RaRu₂P₂ (I4/mmm, tetragonal) was studied in r2SCAN, where its calculated energy gap equals 0.0 eV.
KSe (P-62m, hexagonal) was studied in r2SCAN, where its calculated energy gap equals 1.1 eV.
La2MgZrO6 (P21/c) was studied in DD-r2SCANH with spin-orbit coupling, where its calculated energy gap equals 6.0 eV.
Within HSE06, Lu3CuSiS7 (P63) is found to have a calculated energy gap of 3.1 eV.
Within r2SCAN+rVV10, Ca₂Cu (Pnma, orthorhombic) is found to have a calculated energy gap of 0.0 eV.
Ga₂Al₄O₉ (C2/c, monoclinic) was studied in HSE06, where its calculated energy gap equals 6.4 eV.
Pb₂ZnTe₃ (R3m, rhombohedral) was studied in HSE06, where its calculated energy gap equals 1.2 eV.
Within r2SCAN+rVV10, Zn₅Sb₂Br₄ (P31m, trigonal) is found to have a calculated energy gap of 1.4 eV.
Within DD-r2SCANH with spin-orbit coupling, ordered Cd₀.₇₅Zn₀.₂₅GeO₃ (R-3, rhombohedral) is found to have a calculated energy gap of 4.6 eV.
Within HSE06, LiSr₂CuAs₂ (Pmmn, orthorhombic) is found to have a calculated energy gap of 1.2 eV.
Cd₃SnTe (P3m1, trigonal) was studied in r2SCAN+rVV10, where its calculated energy gap equals 0.0 eV.
CsRb₂AuO₂ (Pnnm, orthorhombic) was studied in HSE06, where its calculated energy gap equals 2.8 eV.
Experimentally, Ba2BiTaO6 (R-3) has a band gap of 3.2 eV (film, 40 nm, optical absorption). Within HSE06, rhombohedral Ba₂BiTaO₆ is found to have a calculated energy gap of 3.6 eV.
Within HSE06, Sc3RhO6 (R3) is found to have a calculated energy gap of 3.9 eV.
Within PBE, NaCl-type ThN is found to have a calculated energy gap of 0.0 eV.
Within HSE06, RbYO₂ (P6₃/mmc, hexagonal) is found to have a calculated energy gap of 5.4 eV.
ordered Hf₀.₅Ti₀.₅Cl₂ (Pmn2₁, orthorhombic) was studied in r2SCAN+D4, where its calculated energy gap equals 0.6 eV.
KB₅C (Pm, monoclinic) was studied in GW (G0W0@r2SCAN), where its calculated energy gap equals 2.3 eV.
Within HSE06, NaBaP (P4/nmm, tetragonal) is found to have a calculated energy gap of 1.1 eV.
CuScOS (P4/nmm, tetragonal) was studied in PBEsol, where its calculated energy gap equals 1.5 eV.
Measurements on ZnIn2S4 (R3m) find a band gap of 2.86 eV (single crystal, optical absorption at room temperature). rhombohedral ZnIn₂S₄ was studied in DD-RSH-CAM with spin-orbit coupling, where its calculated energy gap equals 1.5 eV.
Within r2SCAN+rVV10, Li₂Ca₃Ge₂Te₆ (R-3m, rhombohedral) is found to have a calculated energy gap of 1.8 eV.
TiGeO₄ (Pmn2₁, orthorhombic) was studied in r2SCAN, where its calculated energy gap equals 2.1 eV.
Within GW (G0W0@r2SCAN), NaBaFeH7 (C2221) is found to have a calculated energy gap of 3.4 eV.